Simulation summary

At the isotropic Eliashberg theory in r²SCAN level, ZrZn2In (P4/mmm) shows a superconducting T_c within the isotropic approximation to Eliashberg theory of 0.0 K.

As measured, KCuThS3 (Cmcm) has an optical gap of 2.95 eV (at an unstated temperature, by optical spectroscopy). At the hybrid DFT (HSE06) level, orthorhombic KCuThS3 (#63) shows a calculated E_g of 2.99 eV.

At the DFT (r2SCAN) level, monoclinic LaAuO2 (#11) shows a formation enthalpy of -2.37 eV atom⁻¹.

According to DFT (r2SCAN), the (1 1 0) tetragonal MnCo2Ga3 surface (#123) has an E_surf of 1.47 J m-2.